vdW-DF-C09 run on tetragonal AgK₂F₄ (No. 139), -0.75% biaxial strain in the (110) plane finished: average volume per atom = 17.1 Å^3/atom; vs experimental value: unstrained AgK2F4 (Cmce): volume 17.95 Å³/atom (200 K, diffraction)
optB88-vdW run on tetragonal BiHgCaF (No. 129) finished: average volume per atom = 22.7 Å^3/atom
PET-OMat-S (machine-learned potential) run on monoclinic RuLa₂LiO₆ (No. 14), -1.5% biaxial strain in the (010) plane finished: average volume per atom = 12.5 Å^3/atom; vs experimental value: unstrained RuLa2LiO6 (P21/c): volume 12.20 Å³/atom (diffraction)
PET-OMat-S (machine-learned potential) run on Ga3AlO6 (Cm) finished: average volume per atom = 10.6 Å^3/atom
DFT-PBEsol run on rhombohedral AlCu₂Pt (No. 166) finished: average volume per atom = 13.3 Å^3/atom
PET-OMAD-S (machine-learned potential) run on orthorhombic Sn₆C₅Ge (No. 25) finished: average volume per atom = 17.5 Å^3/atom
RPBE run on tetragonal HfVCN (No. 123) (remark: doubtful) finished: average volume per atom = 11.2 Å^3/atom
MACE-MPA-0+D3(BJ) (machine-learned potential) run on 2H-Ge finished: average volume per atom = 23.0 Å^3/atom; vs experimental value: Ge (Fd-3m): volume 22.63 Å³/atom (298 K, diffraction)
DFT-PBE run on NaCl-type TlI finished: average volume per atom = 45.0 Å^3/atom; vs experimental value: TlI (Pm-3m): volume 36.99 Å³/atom (diffraction)
DFT-PBEsol run on monoclinic Hg₄SeTe₂S (No. 6), Pm order with 46% unlike pairs finished: average volume per atom = 30.7 Å^3/atom
DFT-PBE run on tetragonal AuCsI₃ (No. 139) finished: average volume per atom = 44.8 Å^3/atom; vs experimental value: volume 41.49 Å³/atom (297 K, diffraction)
rev-vdW-DF2 run on paraelectric SbSI (Pnma), +2.4% uniaxial strain along [010] finished: average volume per atom = 30.3 Å^3/atom; vs experimental value: unstrained SbSI (Pnma): volume 29.73 Å³/atom (diffraction)
MACE-MPA-0 (machine-learned potential) run on orthorhombic Ir₃WO₈ (No. 65) finished: average volume per atom = 11.4 Å^3/atom
DFT-PBEsol run on KNbO3 (Pm-3m), -1.5% biaxial strain in the (110) plane finished: average volume per atom = 12.6 Å^3/atom; vs experimental value: unstrained KNbO3 (P4mm): volume 12.98 Å³/atom (diffraction)
DFT-PBEsol run on cubic AlCo (No. 198) finished: average volume per atom = 11.7 Å^3/atom
DFT (LDA) run on hexagonal VCrS₄ (No. 187), +0.75% biaxial strain in the (0001) plane (remark: doubtful) finished: average volume per atom = 15.5 Å^3/atom